DFT results

PET-MAD-S 1.6 (machine-learned potential) gives Mo4ZrSc [F-43m, no. 216] (remark: without LO-TO splitting) a highest zone-center phonon frequency of 344 cm-1. HSE06 predicts that CrV2Nb3 [Cmmm, no. 65] has a volume of 15.2 Å³/atom. r²SCAN predicts that SnBi4Se7 [P-3m1] (remark: doubtful: it includes the strain energy of another functional's geometry) has a formation energy of -0.42 eV/atom. HSE06 gives quaternary Heusler SnNiCoMn [F-43m, no. 216] (+1% biaxial strain in the (001) plane, other dimensions held) (remark: without LO-TO splitting) a highest zone-center phonon frequency of 223 cm-1. r²SCAN predicts that BaCa3S4 [Cmmm] (+1.5% shear strain between [001] and [100]) has a mean distance to the nearest neighbour of 2.877 Å, a shortest distance from Ba to its first shell of neighbours of 3.045 Å and a longest distance from Ba to its first shell of neighbours of 3.085 Å. SOGGA gives AgNiBa2N [P4/mmm, no. 123] (remark: without LO-TO splitting) a highest zone-center phonon frequency of 797 cm-1. LDA gives Ni4W [I4/mmm, no. 139] (on the lattice of WRh4) a net magnetic moment of 0.23 μB/atom. PET-OMAD-S (machine-learned potential) gives Ni2PtTe6 [R-3] a bulk modulus of 60 GPa. Measurements on CuSeO3 (monoclinic, P21/c) at ambient pressure find an ordered moment of 0.46 μB (for Cu, 1.5 K, neutron diffraction). PBEsol+SOC gives CuSeO3 [P-1] (at 4 GPa) (remark: not the ground state) a largest spin moment on one atom of 0.574 μB and a largest orbital moment on one atom, in size of 0.060 μB. PBEsol gives Ru3CuAl4 [Pmmm] a formation energy of -0.62 eV/atom. PET-OMat-S (machine-learned potential) predicts that NbNi5 [P-62m] has a formation energy of -0.17 eV/atom. r²SCAN gives Co2AlGe2 [P-3m1] (-2% biaxial strain in the (0001) plane) a lattice constant a of 3.942 Å, a lattice constant c of 4.779 Å, a density of 7.490 g/cm³, a mean distance to the nearest neighbour of 2.381 Å, a shortest distance from Ge to its first shell of neighbours of 2.376 Å and a longest distance from Ge to its first shell of neighbours of 2.805 Å. r2SCAN+rVV10 gives SnHfO [P3m1, no. 156] a density of states within about 0.2 eV of the Fermi level of 0.259 states/eV per atom and a mean Fermi velocity of 8.001 10⁵ m/s. PBEsol+SOC gives Mg2Sc3Ag [P4/mmm] a density of states within about 0.2 eV of the Fermi level of 1.083 states/eV per atom. PET-MAD-S 1.6+D3(BJ) (machine-learned potential) predicts that ZrRb2Cl4Br2 [I4/mmm, no. 139] (remark: without LO-TO splitting) has a highest zone-center phonon frequency of 316 cm-1. revTPSS gives Cu2YMg [Fm-3m, no. 225] a density of states within about 0.2 eV of the Fermi level of 0.812 states/eV per atom and a mean Fermi velocity of 4.511 10⁵ m/s. r²SCAN gives BiLaO2S [I4mm, no. 107] a density of 7.297 g/cm³, a mean distance to the nearest neighbour of 2.455 Å, a lattice constant a of 3.902 Å, a lattice constant c of 12.31 Å and a mean distance from the S site to its 22 nearest neighbours of 3.634 Å. r2SCAN+rVV10+SOC predicts that Mo4VNb [Cmmm, no. 65] has a density of states within about 0.2 eV of the Fermi level of 0.469 states/eV per atom. vdW-DF3-opt1 predicts that Rb2SiF2Cl4 [C2/m, no. 12] has a computed band gap of 4.13 eV. MACE-MPA-0 (machine-learned potential) gives SrMgHgN2 [I4mm] a volume of 17.7 Å³/atom. PBEsol predicts that In3P2As [P-4m2, no. 115] (remark: doubtful: the gap is so narrow that the bands may be inverted) has a hole mass (harmonic mean over directions) of 0.052 m_e. GAM predicts that SnAg4In [C2/m, no. 12] (remark: doubtful: it relaxed to a cell whose proportions differ from the given one's by over 8%) has a volume of 20.9 Å³/atom. BEEF-vdW predicts that Ni3FeS4 [P-43m, no. 215] has a density of states within about 0.2 eV of the Fermi level of 0.641 states/eV per atom, a spin polarisation near the Fermi level of 35.56 % and a largest spin moment on one atom of 1.365 μB. HISS predicts that GeSn3Te3Se [Amm2] has a computed band gap of 0.36 eV.